NbTeSe, free-standing 2D crystal; PET-OMat-S (machine-learned potential); mean in-plane Young's modulus of the sheet: 39.79 N/m
Hg2STe (No. 156), uniaxially strained by +1% along [0001]; PBE; energy relative to the unstrained cell: 0.530 meV/atom; uniaxial stress, positive in tension: 0.538 GPa
CoPd (P-6m2); PET-OMat-S (machine-learned potential); volume: 13.4 Å³ per atom
Sn2Ag (No. 225); CHGNet 0.3.0 (machine-learned potential); volume: 26.6 Å³ per atom
MoNb (No. 65); PBEsol; volume: 16.3 Å³ per atom
ZrHf5C2N4 (No. 164); PBEsol; density: 12.55 g/cm³; mean distance to the nearest neighbour: 2.252 Å; lattice constant a: 3.217 Å; lattice constant c: 15.70 Å; mean distance from the Zr site to its 6 nearest neighbours: 2.324 Å
Zr2SrBaO6 (No. 123), uniaxially strained by +2.4% along [001]; TPSS; electron effective mass: 0.51 electron masses
SnGeTe2 (No. 8); LDA; formation energy: -0.18 eV per atom
4H-SiC (P63mc), +4.5% biaxial strain in the (0001) plane, other dimensions held; revPBE; calculated smallest direct gap: 3.103 eV; vs expt.: unstrained SiC (3C, F-43m): smallest direct gap 6.0 eV (298 K)
CdMgS2 (No. 166), 4 GPa; r2SCAN; calculated smallest direct gap: 2.189 eV
In3Te2S (No. 139), 3 GPa; r2SCAN; lattice constant a: 4.236 Å; lattice constant c: 17.66 Å; density: 6.620 g/cm³; mean distance to the nearest neighbour: 2.831 Å
VHf3SSe7, free-standing 2D crystal; BLYP; magnetic moment: 0.10 μB per atom
NbAlSr2O6 (No. 123); PBEsol (remark: doubtful); electron effective mass: 0.40 electron masses
VSnS4 (P3m1), +1% biaxial strain in the (0001) plane, other dimensions held; LDA; magnetic moment: 0.17 μB per atom
MoZrHf2N4 (No. 99); PBEsol (remark: doubtful: it includes the strain energy of another functional's geometry); formation energy: -1.50 eV per atom
AlYO3 (No. 167); SevenNet-0+D3(BJ) (machine-learned potential); lowest optical phonon at the zone centre (negative if imaginary): -49.89 cm⁻¹
Sb3AsSe3 (No. 160), uniaxially strained by +2.4% along [1-100]; r2SCAN+rVV10 (remark: doubtful); hole mass (harmonic mean over directions): 0.970 m_e
WTaS2Se2 (No. 187); rev-vdW-DF2; formation energy: -0.87 eV per atom
GeSiO4 (No. 187); HSE06@PBE; calculated smallest direct gap: 5.915 eV
ReMoS2Te2 (No. 44), under biaxial strain of +1% in the (001) plane; PBEsol (remark: doubtful); density of states within about 0.4 eV of the Fermi level: 0.399 states/eV per atom
B2NP (No. 187), 1.5 GPa; GFN1-xTB (tight binding) (remark: doubtful: it relaxed to a cell whose proportions differ from the given one's by over 8%); electron effective mass: 0.92 electron masses
Zn3GeTe (No. 47); PBE; density of states within about 0.2 eV of the Fermi level: 0.310 states/eV per atom
CdPTe3 (No. 12), under biaxial strain of -4.5% in the (001) plane; HSE06@PBE (remark: doubtful: the step to a band edge, which was taken from another method's bands, may not hold here); calculated band gap: 0.57 eV
B5AlP4As2 (No. 8); GFN1-xTB (tight binding) (remark: without LO-TO splitting); highest zone-center phonon: 725 cm⁻¹
SrSiP2 (No. 156); rVV10; volume: 27.2 Å³ per atom
SnRh2Ir (No. 139), uniaxially strained by +3.6% along [001]; LDA; density of states within about 0.2 eV of the Fermi level: 1.221 states/eV per atom; mean Fermi velocity: 2.180 10⁵ m/s
stishovite (SiO2) (P42/mnm); GW (G0W0 from PBE); calculated smallest direct gap: 8.528 eV; vs expt.: optical gap 8.75 eV (single crystal, 290 K, optical absorption threshold)
Ni5Co4Fe2Mn (No. 47); PBE; density of states within about 0.4 eV of the Fermi level: 1.011 states/eV per atom; spin polarisation near the Fermi level: -19.29 %; largest spin moment on one atom: 2.703 μB
Sc5YN6 (No. 47); PBEsol; volume: 11.7 Å³ per atom
Al3Ni2Co (No. 10); PBEsol; density: 6.146 g/cm³; mean distance to the nearest neighbour: 2.453 Å; lattice constant a: 4.937 Å; lattice constant b: 4.040 Å; lattice constant c: 6.971 Å; β of the conventional cell: 90.40 °
Ga3P2Sb (No. 156); PBEsol; volume: 22.7 Å³ per atom
Al5NiW2 (No. 123); LDA; density of states within about 0.2 eV of the Fermi level: 0.576 states/eV per atom; largest spin moment on one atom: 0.000 μB